Crystal & Space group & experiment & Method & Elastic shear modulus [GPa] & Young's modulus (Y) [GPa] \\
\hline
MnFe3Ga2 & C2/c & - & r2SCAN & 63 & 164 \\
tetragonal La$_4$BiTe$_7$ & P$\bar{4}$2m & - & r2SCAN+rVV10 & 31 & 78 \\
cubic Tb$_2$RhIr & Fm$\bar{3}$m & - & r2SCAN & 35 & 97 \\
RbBiTe2 & R-3m & - & r2SCAN+rVV10 & 17 & 42 \\
hexagonal Cu$_2$HfGa & P6$_3$/mmc & - & PBEsol & 68 & 177 \\
rock-salt GaN & - & GaN (P63mc): shear modulus = 123 GPa (isotropic average of measured elastic constants), Young's modulus = 290 GPa & r2SCAN & 163 & 400 \\
tetragonal RhZn$_4$ & I4/m & - & r2SCAN & 44 & 120 \\
orthorhombic Li$_4$Ba$_3$As$_4$ & Immm & - & r2SCAN+rVV10 & 29 & 70 \\
monoclinic Sm$_5$Zn & C2/m & - & r2SCAN & 24 & 59 \\
cubic Ca$_3$BiO & Pm$\bar{3}$m & - & r2SCAN+rVV10 & 29 & 74 \\
monoclinic NaZn(SO$_4$)F & C2/c & - & r2SCAN & 30 & 80 \\
příbramite (CuSbSe$_2$) & - & Young's modulus = 53 GPa & r2SCAN+rVV10 & 25 & 63 \\
hexagonal SrLa$_4$Si$_3$O$_{13}$ & P6$_3$ & - & r2SCAN & 57 & 147 \\
chalcopyrite CuInTe$_2$ & - & Young's modulus = 64 GPa (chalcopyrite, ultrasound) & r2SCAN+rVV10 & 22 & 57 \\
tetragonal Li$_2$Ca$_2$Ta$_3$O$_{10}$ & I4/mmm & - & r2SCAN & 75 & 190 \\
ScGaO3 & P63/mmc & - & r2SCAN & 93 & 242 \\
orthorhombic Co$_2$Ge & Pnma & - & r2SCAN & 86 & 225 \\
ScV2O6 & P21 & - & r2SCAN+U & 73 & 190 \\
tetragonal YMo$_2$Al$_4$ & I4/mmm & - & r2SCAN & 93 & 229 \\
hexagonal ZrMn$_6$Ga$_2$Sn$_4$ & P6/mmm & - & r2SCAN & 57 & 139 \\
cubic TaV$_3$ & Fm$\bar{3}$m & - & PBEsol & 43 & 119 \\
monoclinic Sc$_3$AsSe$_2$ & C2/c & - & r2SCAN & 53 & 133 \\
monoclinic Rb$_2$CrO$_3$ & P2$_1$/m & - & r2SCAN+U & 16 & 41 \\
orthorhombic GdVO$_3$ & Pnma & - & r2SCAN+U & 90 & 234 \\
cubic KSr$_3$Nb$_4$O$_{12}$ & Im$\bar{3}$m & - & r2SCAN & 99 & 251 \\
In2AlN3 & Cmc21 & - & r2SCAN+rVV10 & 77 & 199 \\
tetragonal MnZn$_2$Ga & P4/mmm & - & r2SCAN & 56 & 139 \\
α-NiMoO4 & C2/m & - & r2SCAN & 54 & 143 \\
NaLaTiO4 & P4/nmm & - & r2SCAN & 55 & 144 \\
orthorhombic Lu$_2$Te$_3$ & Fddd & - & r2SCAN & 25 & 62 \\
monoclinic Ba$_7$Pd$_5$ & C2/m & - & r2SCAN & 10 & 27 \\
trigonal Mn$_2$Fe$_3$Al$_4$ & P$\bar{3}$m1 & - & PBEsol & 68 & 179 \\